Computed values

Task: estimate the SevenNet-l3i5 (machine-learned potential) result for HfVTi<sub>2</sub>O<sub>8</sub> in Cmmm (remark: without LO-TO splitting).
Answer: top optical phonon 767 cm-1

Task: estimate the GGA-PBEsol result for spinel mercury chromium sulfide.
Answer: lattice constant a 10.17 Å, density 5.470 g/cm³, mean distance to the nearest neighbour 2.400 Å, shortest distance from Hg to its first shell of neighbours 2.497 Å and longest distance from Hg to its first shell of neighbours 2.497 Å
When it is measured, a = 10.206 Å (spinel) and the density is 5.32 g/cm³ (spinel).

Task: estimate the SevenNet-0 (machine-learned potential) result for γ-lithium beryllium silicate (-1% equibiaxial strain in (001)).
Answer: energy relative to the unstrained cell 0.850 meV/atom and mean in-plane stress, positive in tension -1.458 GPa

Q: What does r²SCAN give for Zr3HfO8 in P4/mmm (at 1.5 GPa)?
A: The mean electron mass is 0.90 m_e.

Task: estimate the PET-OMat-S (machine-learned potential) result for ZrTaC2 in P4/mmm.
Answer: bulk modulus 266 GPa

Q: What does GW (G₀W₀@PBE) give for Cu2GaAlO4 in P-3m1?
A: The calculated band gap is 2.33 eV.
When CuAl0.5Ga0.5O2 (alloy, R-3m) is measured, the band gap is 2.84 eV (optical absorption).

Task: estimate the DFT-LDA result for TiMo in R-3m.
Answer: density 7.824 g/cm³, mean distance to the nearest neighbour 2.625 Å, lattice constant a 2.982 Å, lattice constant c 11.89 Å and shortest distance from Mo to another atom 2.625 Å

Task: estimate the PET-OMat-S (machine-learned potential) result for In<sub>4</sub>Ga<sub>4</sub>P<sub>5</sub>As<sub>3</sub> in Cm.
Answer: volume 24.7 Å³/atom

Task: estimate the GGA-PBEsol result for CdSnSb2 in I-42d.
Answer: volume 33.9 Å³/atom

Task: estimate the PBE+U result for CsCoTiF<sub>7</sub> in Cmcm.
Answer: net moment 0.30 μB/atom

Task: estimate the GGA-PBE result for Hf<sub>3</sub>MoC<sub>4</sub> in Pm-3m.
Answer: volume 12.0 Å³/atom

Q: What does GGA-PBE give for MgMnSe<sub>2</sub> in Cm?
A: The energy of formation is -0.83 eV/atom.

Q: What does GGA-PBE give for NbOsO<sub>4</sub> in Cmmm?
A: The density of states within about 0.2 eV of the Fermi level is 0.497 states/eV per atom, the shear modulus (Hill average) is 99.27 GPa, the Young's modulus (Hill average) is 263.0 GPa, the Poisson's ratio (Hill average) is 0.325, the longitudinal speed of sound in a polycrystal is 6.750 km/s and the transverse speed of sound in a polycrystal is 3.439 km/s.

Q: What does PET-MAD-S 1.6 (machine-learned potential) give for RuCuAl in F-43m (+1.5% equibiaxial strain in (111))?
A: The volume is 14.9 Å³/atom.

Task: estimate the PBE+D3(BJ) result for Al<sub>2</sub>TeSe in R3m.
Answer: mean electron mass 0.35 m_e

Q: What does PET-OMat-S (machine-learned potential) give for CoCuAl<sub>2</sub> in R3m?
A: The volume is 13.3 Å³/atom.

Task: estimate the LDA (VWN) result for a 2D sheet of NbMoS<sub>4</sub>.
Answer: calculated band gap 0.00 eV

Task: estimate the DFT-LDA result for ZrNiSi2 in Pmn21 (-1.5% uniaxial strain along [001]).
Answer: density of states within about 0.2 eV of the Fermi level 0.282 states/eV per atom

Task: estimate the HSE result for Sn2HgSeTe2 in P3m1.
Answer: calculated band gap 0.00 eV

Q: What does MACE-MPA-0 (machine-learned potential) give for monoclinic InGaAl2S6 in Cm, No. 8?
A: The energy of formation is -0.80 eV/atom.

Q: What does GGA-PBEsol give for AsGaAl<sub>2</sub>N<sub>4</sub> in Pm?
A: The lattice constant a is 5.431 Å, the lattice constant b is 3.113 Å, the lattice constant c is 5.472 Å, the density is 4.596 g/cm³, the mean distance to the nearest neighbour is 1.911 Å and the β of the conventional cell is 96.03 °.

Q: What does DFT-LDA give for elpasolite Cs2NaBiF6 in Fm-3m?
A: The Poisson's ratio (Hill average) is 0.292, the longitudinal speed of sound in a polycrystal is 3.701 km/s, the transverse speed of sound in a polycrystal is 2.005 km/s and the elastic Debye temperature is 255.3 K.

Task: estimate the GFN1-xTB (tight binding) result for WMo3S8 in P-6m2 (+2% biaxial strain in the (0001) plane) (remark: doubtful: it relaxed to a cell whose proportions differ from the given one's by over 8%).
Answer: hole mass (harmonic mean over directions) 0.815 m_e, energy relative to the unstrained cell 8.479 meV/atom and mean in-plane stress, positive in tension 3.751 GPa

Task: estimate the GGA-PBE result for scandium tantalate in Cmc2<sub>1</sub> (remark: doubtful).
Answer: hole mass (harmonic mean over directions) 1.462 m_e

Q: What does PET-OMat-S (machine-learned potential) give for RuCo<sub>4</sub>Si<sub>10</sub> in R-3m?
A: The lowest optical phonon at the zone centre (negative if imaginary) is 71.50 cm⁻¹.

Task: estimate the GGA-PBEsol result for cubic strontium stannate.
Answer: volume 13.4 Å³/atom
In experiments on SrSnO3 (Pnma), the volume is 13.13 Å³/atom (diffraction).

Task: estimate the r²SCAN result for GeNb3C3Sn in Pmm2.
Answer: calculated band gap 0.00 eV

Q: What does PET-OMAD-S (machine-learned potential) give for Zr<sub>4</sub>CdAlC<sub>2</sub> in P-6m2 (+0.75% equibiaxial strain in (0001))?
A: The volume is 17.6 Å³/atom.

Q: What does GGA-PBE give for Sr<sub>2</sub>ZrTiO<sub>6</sub> in P4/mmm (5 GPa) (remark: without LO-TO splitting)?
A: The top optical phonon is 822 cm-1.

Task: estimate the GGA-PBE result for RbAuC2N2 in R-3 (+0.8% biaxial strain in the (0001) plane).
Answer: lattice constant a 8.082 Å, lattice constant c 26.31 Å, density 3.359 g/cm³, mean distance to the nearest neighbour 1.624 Å, shortest distance from Rb to its first shell of neighbours 3.059 Å and longest distance from Rb to its first shell of neighbours 3.124 Å

Q: What does HSE give for MoSSe in P-3m1?
A: The calculated band gap is 1.12 eV.
When MoSSe (P3m1) is measured, the optical gap is 1.68 eV (film, 1 layer, photoluminescence).

Task: estimate the r²SCAN result for bcc cobalt.
Answer: volume 11.0 Å³/atom
Experiment gives Co (Fm-3m) a volume of 11.17 Å³/atom (diffraction).